At the vdW-DF2 level, CrMoP2 in P-3m1 (3 + 3 superlattice) (remark: doubtful: it includes the strain energy of another functional's geometry) shows an enthalpy of formation of -0.23 eV/atom. At the PBEsol+U level, InNbO4 in Cmcm shows a hole eff. mass (directional harmonic avg.) of 1.401 m_e. At the DFT (PBEsol) level, A-type Y2O3 in P-3m1 shows a K0 of 151 GPa. In the lab, Y2O3 (Ia-3) shows a bulk modulus of 146 GPa (powder, equation of state). According to r2SCAN meta-GGA, PbHfO3 in Amm2 has a conduction-band effective mass of 0.34 m_e. At the HSE06 hybrid DFT level, HfTiNb4 in C2/m (2 + 2 superlattice) (remark: doubtful: this method may have relaxed the cell to another structure than the given one) shows an enthalpy of formation of 0.08 eV/atom. According to DFT (PBEsol), orthorhombic MnCoGe (remark: doubtful: two programs disagree under PBEsol) has an imaginary refractive index (589 nm) of 3.484. At the rigid-ion Morse (force field) level, Mg2TiGeO6 in Amm2 (2 + 2 superlattice) shows an average volume per atom of 9.7 Å³ per atom. According to revTPSS, Cr6CoRh in Pm-3 (1 + 1 superlattice) has a magnetization M of 0.35 μB per atom. At the AM05 level, Mg4S2SeTe in P-4m2 shows an average volume per atom of 26.7 Å³ per atom. According to vdW-DF-C09, NaCuMnTeSe in P3m1 (3 + 3 superlattice) has a magnetization M of 1.00 μB per atom. At the r2SCAN meta-GGA level, Mg4ZnSiAl4 in Pmmm (1 + 1 superlattice) shows an average volume per atom of 18.0 Å³ per atom. At the DFT (PBEsol) level, Y2Cr2In in Cmmm shows a K0 of 79 GPa.